At the PET-OMAD-S (machine-learned potential) level, Sn$_{2}$Si$_{4}$C$_{3}$Ge$_{3}$ (space group P3m1, trigonal) shows a Hill shear modulus of 54.88 GPa, a modulus of elasticity (Hill average) of 139.5 GPa, an elastic modulus C$_{11}$ of 173.2 GPa, an elastic modulus C$_{12}$ of 65.02 GPa, an elastic modulus C$_{13}$ of 52.32 GPa and an elastic modulus C$_{33}$ of 232.7 GPa. At the GGA-PBEsol level, the lead tungsten oxide PbWO$_{5}$ (space group I4mm, tetragonal) shows a crystallographic density D$_{x}$ of 5.569 g/cc, an avg. NN distance r$_{NN}$ of 1.871 Å, a unit-cell parameter a of 5.442 Å, a cell length c of 9.484 Å and a mean bond length between the Pb site and its 5 nearest neighbours of 2.086 Å. At the optB88-vdW level, B1 vanadium monocarbide (at 10 GPa) shows a volume of 9 Å³/atom. Experimentally, VC (Fm-3m) at ambient pressure has a volume of 9.14 Å³/atom (diffraction). At the GGA-PBE level, the tantalum niobium oxide TaNbO$_{5}$ (space group Pm, monoclinic) (+2% biaxial strain in the (001) plane) (remark: doubtful) shows a CBM effective mass of 0.44 m_e. According to HSE06@PBE, the indium aluminum oxide InAlO$_{3}$ (space group Cm, monoclinic) (+1.6% biaxial strain in the (010) plane) has a calculated bandgap of 3.4 eV. At the rVV10 level, MnSb2Se4 (space group C2/m) (no spin) shows a volume of 25 Å³/atom. At the GW (G0W0 from PBEsol) level, aluminium antimonide (space group F-43m, cubic) (+0.8% uniaxial strain along [110]) shows a calculated bandgap of 1.6 eV. In the lab, unstrained AlSb (sphalerite, F-43m) shows a band gap of 1.58 eV (300 K, indirect). At the DFT-LDA level, Al$_{4}$InPN$_{6}$ (space group P3m1, trigonal) (on the lattice of InAl4BN6) shows an avg. NN distance r$_{NN}$ of 1.826 Å and a first-shell ⟨d⟩ at the P site of 1.689 Å. At the GGA-PBEsol level, NaLuHf₂O₆ (sodium lutetium hafnium oxide) (space group Pmm2) shows a unit-cell parameter a of 3.966 Å, a b lattice parameter of 8.090 Å, a cell length c of 4.162 Å, a crystallographic density D$_{x}$ of 8.094 g/cc and an avg. NN distance r$_{NN}$ of 2.069 Å. According to WC, intermetallic TiCd (space group P4/nmm, tetragonal) has an average DOS within approximately ±0.2 eV of the Fermi level of 0.616 states/eV per atom and an average electron speed at the Fermi level of 3.572 10⁵ m/s. At the GGA-PBE level, ilmenite-type manganese metastannate (-3% biaxial strain in the (0001) plane) shows a calculated min. direct gap of 0.212 eV. According to PBE0@PBE, h-boron nitride (space group P6$_{3}$/mmc, hexagonal) (started as P63/mmc) has a calculated min. direct gap of 5.518 eV. Experimentally, BN (hexagonal (layered), P63/mmc) has a smallest direct gap of 6.42 eV (film, 300 K, photocurrent excitation spectroscopy).